DFT results

At the PET-OMat-S (machine-learned potential) level, Rb2GeBr2I2 (I4/mmm) (biaxially strained by -1% in the (001) plane) shows a cell volume per atom of 40.9 A^3/atom.
According to PET-MAD-S 1.6 (machine-learned potential), Ga2B2P3Sb (R3m) has a cell volume per atom of 17.4 A^3/atom.
According to WC, InCoMn2 (F-43m) (biaxially strained by +3.6% in the (001) plane) (remark: doubtful) has a magnetic moment per atom of 0.40 μB per atom. As measured, unstrained InCoMn2 (F-43m) has a saturation moment per atom of 0.475 μB (polycrystal, 5 K, SQUID).
At the GGA-PBEsol level, InCuGe2O6 (R3) shows a formation energy from the elements of -1.47 eV atom⁻¹.
According to GGA-PBEsol, WCo5PtAl (Amm2) has a formation energy from the elements of -0.18 eV atom⁻¹.
According to r²SCAN, Ir4In3Sn3 (P2/m) has a bulk modulus of 151 GPa.
At the GW (G₀W₀@r²SCAN) level, ZnMg3CsPAs2 (Pmm2) shows a computed lowest direct bandgap of 2.050 eV and an optical transition energy (median) of 5.056 eV.
At the PET-OMat-S (machine-learned potential) level, Pt5CdSi (P4/mmm) shows a polycrystalline shear modulus in the Voigt-Reuss-Hill approximation of 52.20 GPa, a modulus of elasticity (Hill average) of 143.2 GPa, an elastic modulus C11 of 234.1 GPa, an elastic modulus C12 of 176.0 GPa, an elastic modulus C13 of 152.2 GPa and an elastic modulus C33 of 241.5 GPa.
According to LDA, neon (Ne) (Fm-3m) (pressurized to 4.5 GPa) has a m_e* of 0.71 m_0. In experiments on Ne (solid, Fm-3m) at ambient pressure, the electron mass is 0.5 m_e (from Wannier series of Xe impurity, impurity exciton spectra).
According to PET-OMat-S (machine-learned potential), HgZn7Se7Te (P3m1) (under uniaxial strain of +2% in the [0001] direction, other dimensions fixed) has an elastic strain energy of 3.074 meV per atom and an applied uniaxial stress (σ > 0 for tension) of 1.924 GPa.
According to r²SCAN, Ag5Pd4 (Immm) (biaxially strained by +3% in the (100) plane) (remark: doubtful) has an elastic strain energy of 18.57 meV per atom.
At the r²SCAN level, GaSc4YN6 (P2/m) shows a m_e* of 0.29 m_0.
According to vdW-DF-cx, ordered Mg0.25Zn0.75S (P3m1) has a computed lowest direct bandgap of 2.345 eV. In experiments on Mg0.25Zn0.75S (alloy, P63mc), the band gap is 3.95 eV (film, 300 K, optical transmission).
At the PET-MAD-S 1.6 (machine-learned potential) level, Ti3Ta7 (C2/m) shows a lowest q = 0 optical phonon frequency ν_opt (minus sign if imaginary) of 56.31 cm^-1.
According to MS0, TlFe2Te3 (Cmcm) (↑↓↑↓ spin order) has a density of states N(E) averaged over approximately E_F ± 0.4 eV of 0.410 states/eV per atom and a largest local magnetic moment (spin contribution) of 2.634 μ_B.
According to N12-SX, LaClAt2 (R3m) (+3% biaxial strain in the (0001) plane) has a m_e* of 0.78 m_0.